Calculated properties

GGA-PBEsol gives rocksalt ScP in Fm-3m (remark: without LO-TO splitting) a top optical phonon of 323 cm⁻¹.
GGA-PBEsol predicts that tetragonal K2PdF4 in P4/mmm (remark: without LO-TO splitting) has a top optical phonon of 533 cm⁻¹.
vdW-DF2 predicts that cubic LiGa in Fd-3m ((001) biaxial strain, ε_∥ = -3%, ε_⊥ = 0) (remark: without LO-TO splitting) has a top optical phonon of 321 cm⁻¹.
GGA-PBEsol gives tetragonal ordered Sc0.5In0.5N in P-4m2 (remark: without LO-TO splitting) a top optical phonon of 589 cm⁻¹.
GGA-PBEsol predicts that delafossite AgInO2 in R-3m (at a pressure of 10 GPa) (remark: without LO-TO splitting) has a top optical phonon of 660 cm⁻¹. Experiment gives AgInO2 (3-layer polytype, R-3m) at ambient pressure a highest zone-centre phonon of 614 cm⁻¹ (powder, Raman).
GGA-PBEsol gives NaCl-type AgI (remark: without LO-TO splitting) a top optical phonon of 67 cm⁻¹. In the lab, AgI (P63mc) shows a highest zone-centre phonon of 112 cm⁻¹ (nanostructure, Raman scattering).
GGA-PBEsol gives rock-salt CaS in Fm-3m (-0.8% biaxial strain in the (111) plane) (remark: without LO-TO splitting) a top optical phonon of 238 cm⁻¹. Experimentally, unstrained CaS (Fm-3m) has a highest zone-centre phonon of 229 cm⁻¹ (single crystal, infrared reflection).
GGA-PBEsol gives CO2 in I-42d (remark: without LO-TO splitting) a top optical phonon of 1089 cm⁻¹. Experiment gives CO2 (alpha-CO2 (cubic), Pa-3) a highest zone-centre phonon of 2344 cm⁻¹ (film, 65 K, infrared transmission spectroscopy).
PET-MAD-S 1.6 (machine-learned potential) gives trigonal TaMo2CN2 in P3m1 (remark: without LO-TO splitting) a top optical phonon of 683 cm⁻¹.
GGA-PBEsol gives rhombohedral ordered Sc0.5Ga0.5N in R-3m (at a pressure of 16 GPa) (remark: without LO-TO splitting) a top optical phonon of 691 cm⁻¹.
optB88-vdW predicts that cubic Mg2Sn ((001) in-plane biaxial strain of +1.5%) (remark: without LO-TO splitting) has a top optical phonon of 248 cm⁻¹. Experimentally, unstrained Mg2Sn (antifluorite, Fm-3m) has a highest zone-centre phonon of 221 cm⁻¹ (ceramic, 300 K, Raman spectroscopy).
GFN1-xTB (tight binding) gives CaF2-type CoSi2 (at a pressure of 10 GPa) (remark: without LO-TO splitting) a top optical phonon of 384 cm⁻¹.
GGA-PBEsol gives tetragonal Ru3Ag in P4/mmm (remark: without LO-TO splitting) a top optical phonon of 207 cm⁻¹.
PET-OMAD-S (machine-learned potential) gives cubic ordered In0.25Al0.75As in P-43m (remark: without LO-TO splitting) a top optical phonon of 351 cm⁻¹.
GGA-PBEsol predicts that tetragonal Co2ZrSi2 in I4/mmm (remark: without LO-TO splitting) has a top optical phonon of 514 cm⁻¹.
GGA-PBEsol predicts that half-Heusler TiCoSb (at a pressure of 8 GPa) (remark: without LO-TO splitting) has a top optical phonon of 288 cm⁻¹. Experimentally, TiCoSb (half-Heusler, F-43m) at ambient pressure has a highest zone-centre phonon of 264 cm⁻¹ (300 K, Raman spectroscopy).
GGA-PBEsol predicts that cubic Cs2TiCl6 in Fm-3m ((001) in-plane biaxial strain of +0.8%) (remark: without LO-TO splitting) has a top optical phonon of 328 cm⁻¹.
r²SCAN predicts that tetragonal HfRuNiSi2 in I-4m2 (remark: without LO-TO splitting) has a top optical phonon of 543 cm⁻¹.
GGA-PBEsol gives chalcopyrite AgGaSe2 (remark: without LO-TO splitting) a top optical phonon of 237 cm⁻¹. Experiment gives it a highest zone-centre phonon of 252.1 cm⁻¹ (polarised infrared spectroscopy).
r²SCAN predicts that gray tin (Sn) ((001) in-plane biaxial strain of -0.5%) (remark: without LO-TO splitting) has a top optical phonon of 190 cm⁻¹. Measurements on Sn (alpha-Sn, diamond structure, Fd-3m) find a highest zone-centre phonon of 197 cm⁻¹ (film, Raman spectroscopy).
GGA-PBEsol predicts that alpha-MoB2 (at a pressure of 16 GPa) (remark: without LO-TO splitting) has a top optical phonon of 916 cm⁻¹.
GGA-PBEsol predicts that orthorhombic MoAg in Pmma (remark: without LO-TO splitting) has a top optical phonon of 207 cm⁻¹.
LDA predicts that trigonal GaBP2 in P3m1 (remark: without LO-TO splitting) has a top optical phonon of 716 cm⁻¹.
GGA-PBE predicts that SrWSe4 in I41/a (remark: without LO-TO splitting) has a top optical phonon of 306 cm⁻¹.
r²SCAN gives cubic TaWMoAl in F-43m (remark: without LO-TO splitting) a top optical phonon of 323 cm⁻¹.
PET-OMAD-S (machine-learned potential) predicts that zincblende AlAs in F-43m (remark: without LO-TO splitting) has a top optical phonon of 350 cm⁻¹. Measurements on it find a highest zone-centre phonon of 363 cm⁻¹ (zinc blende, Raman).
r²SCAN gives fluorite-type AuGa2 (uniaxially strained by -2.4% along [001]) (remark: without LO-TO splitting) a top optical phonon of 152 cm⁻¹.
GGA-PBEsol predicts that hexagonal TiWRuC in P63mc (remark: without LO-TO splitting) has a top optical phonon of 691 cm⁻¹.
SevenNet-l3i5+D3(BJ) (machine-learned potential) gives 1T-SnSSe (remark: without LO-TO splitting) a top optical phonon of 306 cm⁻¹.
AM05 predicts that cubic CuY in Pm-3m (remark: without LO-TO splitting) has a top optical phonon of 147 cm⁻¹.
LAK predicts that KScTe2 in R-3m (remark: without LO-TO splitting) has a top optical phonon of 228 cm⁻¹.
GGA-PBEsol gives tetragonal ordered Ga0.5Al0.5P in P-4m2 (remark: without LO-TO splitting) a top optical phonon of 434 cm⁻¹.